Computed values

[HSE06] Mg₃Mn₃Se₄Te₂ in P3m1, (0001) biaxial strain, ε_∥ = +3%, ε_⊥ = 0 (remark: not the ground state): computed band gap = 1.4 eV
[rev-vdW-DF2] AgGaSTe in I2₁2₁2₁: volume = 26 Å³ per atom
[HISS+SOC] cadmium lead oxide CdPbO₃ in R-3: mean electron effective mass = 0.21 electron masses
[MACE-MPA-0 (machine-learned potential)] magnesium lithium tin sulfide MgLi₂SnS₄ in I-42m: elastic constant C44 = 24.70 GPa, highest zone-centre vibration of the computed cell = 362.2 cm⁻¹, Poisson's ratio (Hill average) = 0.285, longitudinal speed of sound in a polycrystal = 4.836 km/s, transverse speed of sound in a polycrystal = 2.653 km/s, elastic Debye temperature = 311.9 K
[AM05] A15 V3Ga in Pm-3n: volume = 13 Å³ per atom
[HSE06] Fe-Pd-Cu compound FePdCu₂ in P4mm: lowest optical phonon at the zone centre (negative if imaginary) = -48.73 cm⁻¹
[r2SCAN+SOC] hexagonal Fe₃Sn: density of states within about 0.2 eV of the Fermi level = 0.531 states/eV per atom, largest spin moment on one atom = 2.751 μB, largest orbital moment on one atom, in size = 0.059 μB [experimental value: ordered moment 2.2 μB (for Fe, saturation magnetisation)]
[PBEsol] SrNiGe3 in Fmm2: density of states within about 0.4 eV of the Fermi level = 0.330 states/eV per atom, highest zone-centre vibration of the computed cell = 250.6 cm⁻¹
[r2SCAN] GaB₂P₂Sb in P3m1, under 20 GPa: change in volume = -13.02 %
[r2SCAN] cobalt bismuth oxide CoBi₂O₆ in P-31m, +2.4% strain applied along the [0001] axis (remark: doubtful: two programs disagree under PBEsol): lattice constant a = 5.426 Å, lattice constant c = 4.492 Å, mean distance to the nearest neighbour = 2.130 Å, shortest distance from O to its first shell of neighbours = 2.130 Å, longest distance from O to its first shell of neighbours = 2.130 Å, mean transverse strain = -0.507 %
[PBEsol] Sr-Pt-Zn-Al compound SrPt₂ZnAl in I-4m2: elastic constant C33 = 153.2 GPa, elastic constant C44 = 32.36 GPa, Drude plasma energy (mean over directions) = 5.586 eV, Drude plasma energy (in the basal plane) = 5.645 eV, Drude plasma energy (along c) = 5.467 eV, resistivity times mean free path, ρλ (mean over directions) = 12.61 10⁻¹⁶ Ω m²
[HSE06] molybdenum tungsten nitride MoW₂N₆ in C222, under 0.5 GPa: computed band gap = 1.4 eV
[r2SCAN] LaRhPb3 in I4mm: density = 10.36 g/cm³, mean distance to the nearest neighbour = 2.815 Å, lattice constant a = 4.962 Å, lattice constant c = 11.24 Å, mean distance from the Pb site to its first shell of neighbours = 3.002 Å
[HSE06] NiSiO₃ in R-3, -1.5% strain applied along the [0001] axis: largest spin moment on one atom = 1.736 μB, energy relative to the unstrained cell = 2.179 meV/atom, uniaxial stress, positive in tension = -5.346 GPa
[rVV10] Zn₂SCl₂ in P-3m1: bulk modulus = 38 GPa
[PET-OMAD-S (machine-learned potential)] Mg-Y-Pd-Ag compound MgYPdAg in F-43m: longitudinal speed of sound in a polycrystal = 3.922 km/s, transverse speed of sound in a polycrystal = 1.702 km/s, elastic Debye temperature = 213.0 K
[PET-MAD-S 1.6 (machine-learned potential)] strontium magnesium platinum germanide SrMgPtGe₂ in I-4m2, under biaxial strain of +0.75% in the (001) plane (remark: without LO-TO splitting): highest zone-center phonon frequency = 284 cm⁻¹
[PBEsol] ordered Mg₀.₂₅Cd₀.₇₅Te in P-43m: computed smallest direct gap = 1.052 eV
[HSE06] Lu₂BiSbO₈ in C2: volume = 12 Å³ per atom
[PBEsol] Rb₂NaLiZn₂O₄ in Cm: mean electronic relative permittivity = 3.631, long-wavelength refractive index (mean over directions) = 1.906
[PET-OMAD-S (machine-learned potential)] cesium beryllium phosphide CsBeP in P6₃/mmc: formation energy = -0.4 eV per atom
[HSE06] chalcopyrite CdSiP₂, +1% strain applied along the [100] axis: lowest optical phonon at the zone centre (negative if imaginary) = 70.69 cm⁻¹
[N12] VGeSb in I4mm, lattice fixed to that of VGeAs: density of states within about 0.2 eV of the Fermi level = 0.343 states/eV per atom, mean Fermi velocity = 3.177 10⁵ m/s
[r2SCAN] HgZn3Se4 in Amm2 (remark: without LO-TO splitting): highest zone-center phonon frequency = 215 cm⁻¹